First-principles data

zinc-blende SiGe [F-43m], +1% biaxial strain in the (001) plane / GGA-PBEsol / volumetric mass density: 3.891 g/cm3 / mean nearest-neighbour distance: 2.408 angstrom / shortest Ge nearest-neighbour distance: 2.408 angstrom / maximum first-shell bond length around germanium: 2.408 angstrom / lattice strain Δd/d0 of the (001) planes: -0.761 %
CsCl-type MgPd, ε_biax = -1% in the (001) plane / r²SCAN / volumetric mass density: 6.850 g/cm3 / mean nearest-neighbour distance: 2.741 angstrom / shortest Pd nearest-neighbour distance: 2.741 angstrom / maximum first-shell bond length around palladium: 2.741 angstrom / lattice strain Δd/d0 of the (001) planes: 2.758 %
Y2B [R-3m] / r²SCAN / volumetric mass density: 3.919 g/cm3 / mean nearest-neighbour distance: 2.594 angstrom / lattice parameter a: 3.821 angstrom / cell length c: 18.97 angstrom / average nearest-neighbor distance at the 6-coordinate B site: 2.594 angstrom
MgGeAs₂ [R3̄m, No. 166] / r²SCAN / volumetric mass density: 5.149 g/cm3 / mean nearest-neighbour distance: 2.677 angstrom / lattice parameter a: 3.733 angstrom / cell length c: 19.79 angstrom / average nearest-neighbor distance at the 6-coordinate As site: 2.715 angstrom
antifluorite Na₂Se, ε_biax = +2% in the (001) plane / GGA-PBEsol / volumetric mass density: 2.592 g/cm3 / mean nearest-neighbour distance: 2.963 angstrom / shortest Na nearest-neighbour distance: 2.963 angstrom / maximum first-shell bond length around sodium: 2.963 angstrom / lattice strain Δd/d0 of the (001) planes: -1.270 % [experiment: unstrained Na2Se (CaF2 type, Fm-3m): density = 2.58 g/cm³]
MoSb [P6̄m2, No. 187] / GGA-PBEsol / volumetric mass density: 9.387 g/cm3 / mean nearest-neighbour distance: 2.710 angstrom / lattice parameter a: 3.525 angstrom / cell length c: 3.579 angstrom / average nearest-neighbor distance at the 6-coordinate Sb site: 2.710 angstrom
KAgF₄ [I4/mcm, No. 140] / GGA-PBEsol / volumetric mass density: 3.721 g/cm3 / mean nearest-neighbour distance: 2.046 angstrom / lattice parameter a: 5.874 angstrom / cell length c: 11.54 angstrom / average nearest-neighbor distance at the 4-coordinate Ag site: 1.918 angstrom [experiment: density = 3.81 g/cm³ (KBrF4 type, powder, X-ray density), a = 5.9, c = 11.15 Å (KBrF4 type, X-ray powder diffraction)]
rock-salt LiCl [Fm3̄m, No. 225] / GGA-PBEsol / volumetric mass density: 2.169 g/cm3 / mean nearest-neighbour distance: 2.532 angstrom / lattice parameter a: 5.064 angstrom / average nearest-neighbor distance at the 6-coordinate Li site: 2.532 angstrom [experiment: density = 2.068 g/cm³ (rock salt, 295 K, X-ray density), a = 5.14 Å (300 K)]
Pd2ZrSi2 [I4/mmm] / GGA-PBEsol / volumetric mass density: 7.691 g/cm3 / mean nearest-neighbour distance: 2.470 angstrom / lattice parameter a: 3.906 angstrom / cell length c: 10.20 angstrom / average nearest-neighbor distance at the 4-coordinate Pd site: 2.411 angstrom
Be2C [Fm-3m], +3% biaxial strain in the (001) plane / GGA-PBEsol / volumetric mass density: 2.343 g/cm3 / mean nearest-neighbour distance: 1.905 angstrom / shortest Be nearest-neighbour distance: 1.905 angstrom / maximum first-shell bond length around beryllium: 1.905 angstrom / lattice strain Δd/d0 of the (001) planes: -0.153 % [experiment: unstrained Be2C (Fm-3m): density = 2.44 g/cm³ (X-ray)]
TaAl [P4/mmm, No. 123] / GGA-PBEsol / volumetric mass density: 10.54 g/cm3 / mean nearest-neighbour distance: 2.803 angstrom / lattice parameter a: 2.803 angstrom / cell length c: 4.168 angstrom / avg. distance from Ta to its 12 NNs: 2.852 angstrom
fluorite CdF₂ [Fm3̄m, No. 225], ε_biax = +0.75% in the (001) plane / GGA-PBEsol / volumetric mass density: 6.370 g/cm3 / mean nearest-neighbour distance: 2.335 angstrom / shortest Cd nearest-neighbour distance: 2.335 angstrom / maximum first-shell bond length around cadmium: 2.335 angstrom / lattice strain Δd/d0 of the (001) planes: -0.580 % [experiment: unstrained CdF2 (Fm-3m): density = 6.33 g/cm³ (298 K)]
CsNbF6 [R-3] / GGA-PBEsol / volumetric mass density: 3.860 g/cm3 / mean nearest-neighbour distance: 2.055 angstrom / lattice parameter a: 7.916 angstrom / cell length c: 8.082 angstrom / average nearest-neighbor distance at the 6-coordinate Nb site: 1.906 angstrom [experiment: a = 7.866, c = 8.162 Å (diffraction structure determination)]
RuAl [P3m1] / GGA-PBEsol / volumetric mass density: 7.518 g/cm3 / mean nearest-neighbour distance: 2.570 angstrom / lattice parameter a: 2.783 angstrom / cell length c: 8.437 angstrom / average nearest-neighbor distance at the 12-coordinate Ru site: 2.688 angstrom [experiment: RuAl (CsCl type (B2), Pm-3m): density = 7.87 g/cm³ (theoretical density)]
RuSe₂ [P4₂/mnm, No. 136] / r²SCAN / volumetric mass density: 7.061 g/cm3 / mean nearest-neighbour distance: 2.446 angstrom / lattice parameter a: 5.636 angstrom / cell length c: 3.835 angstrom / average nearest-neighbor distance at the 3-coordinate Se site: 2.455 angstrom [experiment: RuSe2 (pyrite, Pa-3): density = 8.25 g/cm³]
ScMgGe [P6₃/mmc, No. 194] / r²SCAN / volumetric mass density: 4.149 g/cm3 / mean nearest-neighbour distance: 2.774 angstrom / lattice parameter a: 4.550 angstrom / cell length c: 6.337 angstrom / average nearest-neighbor distance at the 7-coordinate Mg site: 2.879 angstrom
CaSi₂Ge₂ [P3̄m1, No. 164] / GGA-PBEsol / volumetric mass density: 3.873 g/cm3 / mean nearest-neighbour distance: 2.580 angstrom / lattice parameter a: 4.325 angstrom / cell length c: 6.393 angstrom / average nearest-neighbor distance at the 4-coordinate Si site: 2.519 angstrom
NbSb₂ [C2/m, No. 12] / GGA-PBEsol / volumetric mass density: 8.405 g/cm3 / mean nearest-neighbour distance: 2.840 angstrom / lattice parameter a: 10.23 angstrom / cell length b: 3.614 angstrom / cell length c: 8.307 angstrom / ∠(a, c) of the conventional cell: 120.0 deg [experiment: density = 8.22 g/cm³ (monoclinic), a = 10.23, b = 3.63 Å (monoclinic marcasite-type, ceramic, 300 K, powder XRD, on the paper's own axes)]
MgSb2 [I4/mcm] / GGA-PBEsol / volumetric mass density: 6.013 g/cm3 / mean nearest-neighbour distance: 2.914 angstrom / lattice parameter a: 6.949 angstrom / cell length c: 6.127 angstrom / average nearest-neighbor distance at the 10-coordinate Mg site: 3.073 angstrom
A15 Nb₃Ir / r²SCAN / volumetric mass density: 11.47 g/cm3 / mean nearest-neighbour distance: 2.649 angstrom / lattice parameter a: 5.147 angstrom / average nearest-neighbor distance at the 12-coordinate Ir site: 2.877 angstrom [experiment: density = 11.52 g/cm³, a = 5.136 Å (Cr3Si type (A15))]
rock-salt ScN [Fm-3m] / GGA-PBEsol / volumetric mass density: 4.377 g/cm3 / mean nearest-neighbour distance: 2.236 angstrom / lattice parameter a: 4.473 angstrom / average nearest-neighbor distance at the 6-coordinate N site: 2.236 angstrom [experiment: density = 4.21 g/cm³ (B1), a = 4.501 Å (rock-salt, relaxed)]
ilmenite-type MgGeO₃ / GGA-PBEsol / volumetric mass density: 4.922 g/cm3 / mean nearest-neighbour distance: 1.902 angstrom / lattice parameter a: 4.962 angstrom / cell length c: 13.76 angstrom / avg. distance from Mg to its 6 NNs: 2.099 angstrom [experiment: density = 4.97 g/cm³ (ilmenite), a = 4.937, c = 13.741 Å (298 K, X-ray powder diffraction)]
rock-salt ZrC [Fm3̄m, No. 225], -1.5% [110] uniaxial strain / GGA-PBEsol / volumetric mass density: 6.795 g/cm3 / mean nearest-neighbour distance: 2.322 angstrom / shortest Zr nearest-neighbour distance: 2.322 angstrom / maximum first-shell bond length around zirconium: 2.340 angstrom / strain averaged over the two transverse directions: 0.336 % [experiment: unstrained ZrC (Fm-3m): density = 6.63 g/cm³ (298 K)]
TiWAlC [P63mc] / GGA-PBEsol / volumetric mass density: 8.546 g/cm3 / mean nearest-neighbour distance: 2.262 angstrom / lattice parameter a: 2.994 angstrom / cell length c: 13.55 angstrom / average nearest-neighbor distance at the 3-coordinate Ti site: 2.076 angstrom
face-centered cubic Al, -1% [110] uniaxial strain / GGA-PBEsol / volumetric mass density: 2.784 g/cm3 / mean nearest-neighbour distance: 2.810 angstrom / shortest Al nearest-neighbour distance: 2.810 angstrom / maximum first-shell bond length around aluminum: 2.850 angstrom / strain averaged over the two transverse directions: 0.240 % [experiment: unstrained Al (Fm-3m): density = 2.7 g/cm³ (cast)]
B₃SbAs₂ [Imm2, No. 44] / GGA-PBEsol / volumetric mass density: 5.619 g/cm3 / mean nearest-neighbour distance: 2.094 angstrom / avg. distance from As to its 4 NNs: 2.085 angstrom / avg. distance from Sb to its 4 NNs: 2.242 angstrom
RuIr [P6̄m2, No. 187] / GGA-PBEsol / volumetric mass density: 17.77 g/cm3 / mean nearest-neighbour distance: 2.663 angstrom / lattice parameter a: 2.709 angstrom / cell length c: 4.310 angstrom / average nearest-neighbor distance at the 12-coordinate Ru site: 2.686 angstrom
antifluorite Rb₂Se / GGA-PBEsol / volumetric mass density: 3.295 g/cm3 / mean nearest-neighbour distance: 3.446 angstrom / lattice parameter a: 7.957 angstrom / average nearest-neighbor distance at the 4-coordinate Rb site: 3.446 angstrom [experiment: density = 3.22 g/cm³ (cubic, 298 K), a = 8.019 Å (diffraction)]
ZnMg₂N₂ [P3̄m1, No. 164] / r²SCAN / volumetric mass density: 4.201 g/cm3 / mean nearest-neighbour distance: 2.117 angstrom / lattice parameter a: 3.450 angstrom / cell length c: 5.444 angstrom / average nearest-neighbor distance at the 6-coordinate Zn site: 2.403 angstrom
TaTiC [P3m1, No. 156] / r²SCAN / volumetric mass density: 9.940 g/cm3 / mean nearest-neighbour distance: 2.152 angstrom / lattice parameter a: 3.075 angstrom / cell length c: 4.912 angstrom / average nearest-neighbor distance at the 3-coordinate Ti site: 2.140 angstrom
L12 PtAu₃ / GGA-PBEsol / volumetric mass density: 19.84 g/cm3 / mean nearest-neighbour distance: 2.855 angstrom / lattice parameter a: 4.037 angstrom / avg. distance from Pt to its 12 NNs: 2.855 angstrom / avg. distance from Au to its 12 NNs: 2.855 angstrom
BaSn [Cmcm] / GGA-PBEsol / volumetric mass density: 5.580 g/cm3 / mean nearest-neighbour distance: 3.272 angstrom / lattice parameter a: 5.265 angstrom / cell length b: 12.49 angstrom / cell length c: 4.633 angstrom / average nearest-neighbor distance at the 2-coordinate Sn site: 2.951 angstrom [experiment: a = 5.31, b = 12.485, c = 4.65 Å (diffraction, on the paper's own axes)]